Simulation summary

* S4 Ti1 Tl4 in P21/m, no. 11: a learned potential, on a structure that the potential relaxed and DFT didn't volume by a learned potential, on a structure that it relaxed and DFT didn't 27.27 Å³ per atom, formation energy by a learned potential, on a structure that it relaxed and DFT didn't -0.695 eV per atom, energy above rivals by a learned potential, on a structure that it relaxed and DFT didn't 21 meV per atom
* In1 N1 Ti2 in P-3m1, no. 164: a learned potential, on a structure that the potential relaxed and DFT didn't volume by a learned potential, on a structure that it relaxed and DFT didn't 14.51 Å³ per atom, formation energy by a learned potential, on a structure that it relaxed and DFT didn't -0.981 eV per atom, energy above rivals by a learned potential, on a structure that it relaxed and DFT didn't 152 meV per atom
* Ba4 K1 O4 in I4/m, no. 87: a learned potential, on a structure that the potential relaxed and DFT didn't volume by a learned potential, on a structure that it relaxed and DFT didn't 24.10 Å³ per atom, formation energy by a learned potential, on a structure that it relaxed and DFT didn't -2.422 eV per atom, energy above rivals by a learned potential, on a structure that it relaxed and DFT didn't 131 meV per atom
* Ga1 Ge1 Na1 O4 in I-4, no. 82: a learned potential, on a structure that the potential relaxed and DFT didn't volume by a learned potential, on a structure that it relaxed and DFT didn't 14.25 Å³ per atom, formation energy by a learned potential, on a structure that it relaxed and DFT didn't -2.135 eV per atom, energy above rivals by a learned potential, on a structure that it relaxed and DFT didn't 15 meV per atom
* Al3 S6 Y1 in P63mc, no. 186: a learned potential, on a structure that the potential relaxed and DFT didn't volume by a learned potential, on a structure that it relaxed and DFT didn't 33.88 Å³ per atom, formation energy by a learned potential, on a structure that it relaxed and DFT didn't -1.543 eV per atom, energy above rivals by a learned potential, on a structure that it relaxed and DFT didn't 69 meV per atom
* C3 N1 Ta2 Ti2 in P3m1, no. 156: a learned potential, on a structure that the potential relaxed and DFT didn't volume by a learned potential, on a structure that it relaxed and DFT didn't 10.35 Å³ per atom, formation energy by a learned potential, on a structure that it relaxed and DFT didn't -1.013 eV per atom, energy above rivals by a learned potential, on a structure that it relaxed and DFT didn't 76 meV per atom
* B5 Bi1 Zr3 in P-3m1, no. 164: a learned potential, on a structure that the potential relaxed and DFT didn't volume by a learned potential, on a structure that it relaxed and DFT didn't 12.89 Å³ per atom, formation energy by a learned potential, on a structure that it relaxed and DFT didn't -0.925 eV per atom, energy above rivals by a learned potential, on a structure that it relaxed and DFT didn't 35 meV per atom
* C20 Ta19 in P4/m, no. 83: a learned potential, on a structure that the potential relaxed and DFT didn't volume by a learned potential, on a structure that it relaxed and DFT didn't 11.21 Å³ per atom, formation energy by a learned potential, on a structure that it relaxed and DFT didn't -0.649 eV per atom, energy above rivals by a learned potential, on a structure that it relaxed and DFT didn't 69 meV per atom
* Ca1 Pd7 in P63/mmc, no. 194: a learned potential, on a structure that the potential relaxed and DFT didn't volume by a learned potential, on a structure that it relaxed and DFT didn't 15.44 Å³ per atom, formation energy by a learned potential, on a structure that it relaxed and DFT didn't -0.267 eV per atom, energy above rivals by a learned potential, on a structure that it relaxed and DFT didn't 7 meV per atom
* Al2 La5 N7 Sr2 in I4/mmm, no. 139: a learned potential, on a structure that the potential relaxed and DFT didn't volume by a learned potential, on a structure that it relaxed and DFT didn't 18.41 Å³ per atom, formation energy by a learned potential, on a structure that it relaxed and DFT didn't -1.177 eV per atom, energy above rivals by a learned potential, on a structure that it relaxed and DFT didn't 138 meV per atom
* Cd1 I2 Se3 in P-1, no. 2: a learned potential, on a structure that the potential relaxed and DFT didn't volume by a learned potential, on a structure that it relaxed and DFT didn't 33.65 Å³ per atom, formation energy by a learned potential, on a structure that it relaxed and DFT didn't -0.305 eV per atom, energy above rivals by a learned potential, on a structure that it relaxed and DFT didn't 49 meV per atom
* Bi1 Tl1 in Cmcm, no. 63: a learned potential, on a structure that the potential relaxed and DFT didn't volume by a learned potential, on a structure that it relaxed and DFT didn't 30.19 Å³ per atom, formation energy by a learned potential, on a structure that it relaxed and DFT didn't -0.019 eV per atom, energy above rivals by a learned potential, on a structure that it relaxed and DFT didn't 14 meV per atom
* O3 Sb1 Tl1 in P23, no. 195: a learned potential, on a structure that the potential relaxed and DFT didn't volume by a learned potential, on a structure that it relaxed and DFT didn't 14.74 Å³ per atom, formation energy by a learned potential, on a structure that it relaxed and DFT didn't -1.401 eV per atom, energy above rivals by a learned potential, on a structure that it relaxed and DFT didn't 24 meV per atom [lab value: O3 Sb1 Tl1 (P6322): volume = 17.40 Å³/atom (diffraction)]
* Al2 La3 N3 in I4/mmm, no. 139: a learned potential, on a structure that the potential relaxed and DFT didn't volume by a learned potential, on a structure that it relaxed and DFT didn't 18.03 Å³ per atom, formation energy by a learned potential, on a structure that it relaxed and DFT didn't -1.161 eV per atom, energy above rivals by a learned potential, on a structure that it relaxed and DFT didn't 92 meV per atom
* B12 Ba1 Bi5 Zr9 in P31m, no. 157: a learned potential, on a structure that the potential relaxed and DFT didn't volume by a learned potential, on a structure that it relaxed and DFT didn't 16.46 Å³ per atom, formation energy by a learned potential, on a structure that it relaxed and DFT didn't -0.838 eV per atom, energy above rivals by a learned potential, on a structure that it relaxed and DFT didn't 81 meV per atom
* Cd3 Co4 Ga6 Pd3 in Pmmm, no. 47: a learned potential, on a structure that the potential relaxed and DFT didn't volume by a learned potential, on a structure that it relaxed and DFT didn't 14.14 Å³ per atom, formation energy by a learned potential, on a structure that it relaxed and DFT didn't -0.362 eV per atom, energy above rivals by a learned potential, on a structure that it relaxed and DFT didn't 79 meV per atom
* N20 Ru1 Sc4 Ti15 in P4/m, no. 83: a learned potential, on a structure that the potential relaxed and DFT didn't volume by a learned potential, on a structure that it relaxed and DFT didn't 9.72 Å³ per atom, formation energy by a learned potential, on a structure that it relaxed and DFT didn't -1.723 eV per atom, energy above rivals by a learned potential, on a structure that it relaxed and DFT didn't 52 meV per atom
* Zr4N5 in Cmmm: a learned potential, on a structure that the potential relaxed and DFT didn't volume by a learned potential, on a structure that it relaxed and DFT didn't 14.18 Å³ per atom, formation energy by a learned potential, on a structure that it relaxed and DFT didn't -1.622 eV per atom, energy above rivals by a learned potential, on a structure that it relaxed and DFT didn't 121 meV per atom
* MgZr12TlC6Te4 in P-6: a learned potential, on a structure that the potential relaxed and DFT didn't volume by a learned potential, on a structure that it relaxed and DFT didn't 17.85 Å³ per atom, formation energy by a learned potential, on a structure that it relaxed and DFT didn't -0.933 eV per atom, energy above rivals by a learned potential, on a structure that it relaxed and DFT didn't 39 meV per atom
* Rb2Ta16Te5Se3Br2 in Cm: a learned potential, on a structure that the potential relaxed and DFT didn't volume by a learned potential, on a structure that it relaxed and DFT didn't 22.98 Å³ per atom, formation energy by a learned potential, on a structure that it relaxed and DFT didn't -0.575 eV per atom, energy above rivals by a learned potential, on a structure that it relaxed and DFT didn't 40 meV per atom
* Hf3BO3 in Pm-3m: a learned potential, on a structure that the potential relaxed and DFT didn't volume by a learned potential, on a structure that it relaxed and DFT didn't 12.82 Å³ per atom, formation energy by a learned potential, on a structure that it relaxed and DFT didn't -2.582 eV per atom, energy above rivals by a learned potential, on a structure that it relaxed and DFT didn't 170 meV per atom
* Cd1 Ge1 O3 in Pnma, no. 62: a learned potential, on a structure that the potential relaxed and DFT didn't volume by a learned potential, on a structure that it relaxed and DFT didn't 10.05 Å³ per atom, formation energy by a learned potential, on a structure that it relaxed and DFT didn't -1.696 eV per atom, energy above rivals by a learned potential, on a structure that it relaxed and DFT didn't 77 meV per atom [lab value: Cd1 Ge1 O3 (C2/c): volume = 13.41 Å³/atom (diffraction)]
* B5 Ir1 Mn2 in P-3m1, no. 164: a learned potential, on a structure that the potential relaxed and DFT didn't volume by a learned potential, on a structure that it relaxed and DFT didn't 8.42 Å³ per atom, formation energy by a learned potential, on a structure that it relaxed and DFT didn't -0.231 eV per atom, energy above rivals by a learned potential, on a structure that it relaxed and DFT didn't 56 meV per atom
* Pt4 Si1 Zr5 in Cmcm, no. 63: a learned potential, on a structure that the potential relaxed and DFT didn't volume by a learned potential, on a structure that it relaxed and DFT didn't 18.66 Å³ per atom, formation energy by a learned potential, on a structure that it relaxed and DFT didn't -1.022 eV per atom, energy above rivals by a learned potential, on a structure that it relaxed and DFT didn't 61 meV per atom
* H1 K5 Mo3 O12 in P-1, no. 2: a learned potential, on a structure that the potential relaxed and DFT didn't volume by a learned potential, on a structure that it relaxed and DFT didn't 16.73 Å³ per atom, formation energy by a learned potential, on a structure that it relaxed and DFT didn't -2.105 eV per atom, energy above rivals by a learned potential, on a structure that it relaxed and DFT didn't 33 meV per atom
* Sr7ZnPd8F48 in P-1: a learned potential, on a structure that the potential relaxed and DFT didn't volume by a learned potential, on a structure that it relaxed and DFT didn't 14.23 Å³ per atom, formation energy by a learned potential, on a structure that it relaxed and DFT didn't -2.326 eV per atom, energy above rivals by a learned potential, on a structure that it relaxed and DFT didn't 37 meV per atom
* C2 Pb1 Zr6 in P31m, no. 157: a learned potential, on a structure that the potential relaxed and DFT didn't volume by a learned potential, on a structure that it relaxed and DFT didn't 19.95 Å³ per atom, formation energy by a learned potential, on a structure that it relaxed and DFT didn't -0.465 eV per atom, energy above rivals by a learned potential, on a structure that it relaxed and DFT didn't 173 meV per atom
* K2 Na4 O9 Sr6 in P-3m1, no. 164: a learned potential, on a structure that the potential relaxed and DFT didn't volume by a learned potential, on a structure that it relaxed and DFT didn't 16.69 Å³ per atom, formation energy by a learned potential, on a structure that it relaxed and DFT didn't -2.294 eV per atom, energy above rivals by a learned potential, on a structure that it relaxed and DFT didn't 43 meV per atom
* Se3 Si2 Zr3 in I4/mmm, no. 139: a learned potential, on a structure that the potential relaxed and DFT didn't volume by a learned potential, on a structure that it relaxed and DFT didn't 19.82 Å³ per atom, formation energy by a learned potential, on a structure that it relaxed and DFT didn't -1.191 eV per atom, energy above rivals by a learned potential, on a structure that it relaxed and DFT didn't 121 meV per atom
* B12 Ir2 Mn2 V3 in P-3m1, no. 164: a learned potential, on a structure that the potential relaxed and DFT didn't volume by a learned potential, on a structure that it relaxed and DFT didn't 8.37 Å³ per atom, formation energy by a learned potential, on a structure that it relaxed and DFT didn't -0.429 eV per atom, energy above rivals by a learned potential, on a structure that it relaxed and DFT didn't 60 meV per atom
* Ir1 La4 Mg6 Sn6 in Im-3m, no. 229: a learned potential, on a structure that the potential relaxed and DFT didn't volume by a learned potential, on a structure that it relaxed and DFT didn't 24.36 Å³ per atom, formation energy by a learned potential, on a structure that it relaxed and DFT didn't -0.586 eV per atom, energy above rivals by a learned potential, on a structure that it relaxed and DFT didn't 65 meV per atom
* As2 Ba2 S1 Sn2 in R-3m, no. 166: a learned potential, on a structure that the potential relaxed and DFT didn't volume by a learned potential, on a structure that it relaxed and DFT didn't 29.61 Å³ per atom, formation energy by a learned potential, on a structure that it relaxed and DFT didn't -1.149 eV per atom, energy above rivals by a learned potential, on a structure that it relaxed and DFT didn't 10 meV per atom